Calculated properties

* Al2SiSe (R32), (0001) surface: r2SCAN (remark: may be polar) surface energy γ 0.6 J/m2
* Cs3 Gd1 O6 Sc2 (C2/m): r2SCAN formation enthalpy -2.8 eV/atom
* As15 Mo1 Tc7 Te1 (Pm): optB88-vdW total magnetic moment per atom 0.0 μ_B/atom
* Nb4 S4 Sb3 Se4 (P-1): r2SCAN+rVV10 rigidity modulus 16 GPa, Young's modulus of elasticity 42 GPa
* Al2 Hf1 Li1(331) surface (Fm-3m): PBEsol surface energy γ 1.4 J/m2
* As3 Rb2 Rh4 Si1 (Amm2): r2SCAN total magnetic moment per atom 0.0 μ_B/atom
* Si11 Y16 Zn1 (P-4): r2SCAN bulk modulus 71 GPa
* Ni1 Pt1 Si2(111) surface (Pmc21), non-spin-polarized: r2SCAN surface energy γ 1.6 J/m2
* Al3 Cu1 Mn3 Si1 (Amm2): r2SCAN formation enthalpy -0.3 eV/atom
* Hf12Pb5B6Bi4 (P-62m): r2SCAN, harmonic lowest Γ-point optical phonon frequency (r2SCAN, negative if imaginary) 20 cm-1, highest Γ-point phonon frequency without LO-TO splitting (r2SCAN) 622 cm-1, lowest cell-doubling phonon frequency (r2SCAN, negative if imaginary) -1 cm-1, maximum phonon energy ħω_max (r²SCAN) 638 cm-1
* dysprosium oxychloride (R-3m): r2SCAN bulk modulus 29 GPa
* wolframite-type scandium niobate: r2SCAN atomic volume 12 Å3/atom
* silver chromium diselenide (R3m): r2SCAN+rVV10 rigidity modulus 25 GPa, Young's modulus of elasticity 67 GPa
* HfGa2Al (I4/mmm), (100) surface: r2SCAN work function Φ 4.1 eV
* In1 Li6 N3 (P-1): r2SCANh total magnetic moment per atom 0.0 μ_B/atom
* PbY8Ta3O21 (C2): r2SCANh formation enthalpy -3.5 eV/atom
* KV15F48 (P-1): r2SCAN+U crystallographic density Dx 3.49 g/cm3, decomposition energy ΔEd (compound minus competing phases) 21 meV per atom, density of states at the Fermi energy 0.17 per eV per atom
* TaNb8C3P5SBr (R3m): r2SCAN+D4 total magnetic moment per atom 0.0 μ_B/atom
* Mo2SiSe2S4 (Cmm2): r2SCAN+rVV10 formation enthalpy -0.8 eV/atom
* Dy8 Ge6 Na2 O26 (P-3): r2SCAN formation enthalpy -2.8 eV/atom
* Br1 S2 Sc1 Sn1 (Pnma): G0W0 from r2SCAN, before the exciton calculated fundamental gap from G0W0 without electron–hole interaction 2.92 eV
* Bi1 Na3 O4 (P2/c): HSE06 calculated smallest direct band-gap energy Eg,dir 2.76 eV, calculated SOC-corrected band gap 2.65 eV; vs experiment: band gap = 2.61 eV (monoclinic, powder)
* WB4 (R-3m), (01-12) surface: r2SCAN+rVV10 work function Φ 5.0 eV
* Ge1 S2 Sc4(130) surface (Cmcm): r2SCAN+rVV10 work function Φ 3.5 eV